Calculated properties

r2SCAN+rVV10 predicts that the (112̄0) face of Mg₂Ni₂Sn in #164 (spin-restricted) has a vacuum work function of 4.29 eV.
r2SCAN meta-GGA predicts that LaBiSe in #129 has a bulk modulus of 61 GPa.
Meep, on r2SCAN+rVV10 gives Ag₇Te₃S in #8 an extinction ratio of the wire-grid polarizer at 365 nm of 24.7 dB and a TM transmittance of the wire grid at 365 nm of 67 %.
DFT (PBEsol) gives Cu₂MnTi₃Se₈ in #166 an average current spin polarisation with electron–phonon scattering alone of -8 %, a highest spin polarisation of the phonon-limited conductivity along any direction of 17 %, a magnitude of the average transport spin polarization (electron–phonon scattering only) of 8 % and a ρel-ph (T = 300 K, lowest-resistivity direction) of 132.85 μΩ-cm.
linear response in PBEsol predicts that La₇Rh₅ in #8 has a λe-ph of 0.64.
Boltzmann transport at a constant relaxation time (r2SCAN's bands fitted to HSE06's, with spin-orbit coupling) predicts that Ba₂ZnSb₂ in #72 (temperature: 600, bands: hse06) has a S (undoped, T = 600 K) of 128 μV K⁻¹.
r2SCAN meta-GGA predicts that FeSn₃ in #64 has a shear modulus of 34 GPa and an elastic modulus (E) of 86 GPa.
r2SCAN, with independent particles predicts that Sc3Al in P63/mmc has an imaginary refractive index k of the film at 193 nm of 2.24 and a refractive index n of the film at 193 nm of 1.53.
r2SCAN meta-GGA gives Dy₂Y₂Ir₃ in #199 a volumetric mass density of 11.50 g cm⁻³, an energy relative to competing phases of 87 meV per atom and an electronic density of states at the Fermi level N(EF) of 0.45 per eV per atom.
In the lab, Cu2MnAl (Fm-3m) shows a saturation moment per atom of 1.03 μB (L21, spontaneous magnetisation at 4.2 or 5 K). r2SCAN meta-GGA predicts that Cu₂MnAl Heusler alloy has a magnetic moment of 0.94 μ_B/atom.
r2SCAN meta-GGA predicts that LiPrSb in P4/nmm has a volumetric mass density of 5.87 g cm⁻³, an energy relative to competing phases of -35 meV per atom and an electronic density of states at the Fermi level N(EF) of 0.48 per eV per atom.
HSE06 hybrid DFT gives defect chalcopyrite zinc gallium telluride (temperature: 300) a highest principal lattice thermal conductivity at room temperature from the Peierls–Boltzmann equation with the HSE06 hybrid functional of 6.00 W/(m K), an isotopically pure mean κL at room temperature (HSE06, BTE) of 5.38 W/(m K), a τ_4ph⁻¹/τ_tot⁻¹ for heat-carrying phonons at room temperature (HSE06, Boltzmann equation) of 8.7 %, a mean free path above which phonons carry half of the heat at room temperature (Boltzmann transport, HSE06) of 95.4 nm, a phonon thermal conductivity along a at room temperature from the BTE with HSE06 force constants of 4.89 W/(m K) and a κL along b at room temperature (BTE, HSE06) of 4.89 W/(m K).
r2SCAN meta-GGA gives the (101̄) face of calcium acetylide-III a specific surface energy of 0.53 J m-2.
r2SCAN with independent particles and HSE06's gap, at long wavelengths predicts that Th2S3-type Ti2O3 in Pnma has an IPA birefringence Δn(0) in the static limit of 0.845 and a zero-frequency IPA refractive index n(0) of 3.65.
r2SCAN meta-GGA gives La₅NiPb₃ in #193 a volumetric mass density of 7.88 g cm⁻³, an energy relative to competing phases of 43 meV per atom, an E_coh of 4.31 eV per atom and an electronic density of states at the Fermi level N(EF) of 0.79 per eV per atom.
r2SCAN meta-GGA predicts that Sr3CaMn2FeO10 in I4mm has a calculated VBM–CBM gap of 0.00 eV.
When Cd0.5Zn0.5Se (alloy, F-43m) is measured, the band gap is 2.1 eV (experimental value quoted from Adachi's 2009 compilation). r2SCAN meta-GGA predicts that ordered Cd₀.₅Zn₀.₅Se in #115 has a calculated lowest direct bandgap of 1.29 eV.
DFT (PBEsol) predicts that Cu2HfGa in P63/mmc has a cell volume per atom of 14.6 Å³/atom.
r2SCAN meta-GGA predicts that ScZr₂N₃ in #71 has a bulk modulus of 248 GPa.
HSE06 hybrid DFT predicts that BeZnSn₂As₄ in #121 has a calculated VBM–CBM gap of 0.82 eV.
r2SCAN meta-GGA gives Ti₄TaOs in #156 a bulk modulus of 164 GPa.
r2SCAN+D4 gives La2Ga2Se in R-3m a volumetric mass density of 6.42 g cm⁻³, an energy relative to competing phases of -44 meV per atom and an electronic density of states at the Fermi level N(EF) of 0.35 per eV per atom.
r2SCAN+DMFT at 600 K with a fixed double counting gives TiFe₄Ni₁₅ in #123 a DMFT luminous transmittance of a 10 nm thick metallic film of 21 %, a paramagnetic gap from the DMFT optics calculation of 0.0 eV, a DMFT optical conductivity integrated up to 0.5 eV, normalized to the band-structure value of 57 %, an absorption coefficient at a wavelength of 5000 nm from dynamical mean-field theory of 28.0 per μm, a DMFT reflectance at 5000 nm of 84 % and a solar absorptance αs of a planar surface (DMFT) of 31.3 %.
Boltzmann equation in r2SCAN predicts that Zn₂SiS₄ in #121 has a wave-like tunneling fraction of the lattice thermal conductivity at room temperature from the Boltzmann transport equation with r2SCAN of 0.74 %, a max-to-min anisotropy ratio of the phonon thermal conductivity at room temperature from r²SCAN BTE calculations of 1.39, a r2SCAN BTE phonon thermal conductivity κph in the direction of poorest heat conduction at room temperature of 11.76 W/(m K), a mean phonon Γ/ω at room temperature (r2SCAN BTE) of 1.56 % and an average lattice thermal conductivity at room temperature (r2SCAN) of 13.3 W/(m K).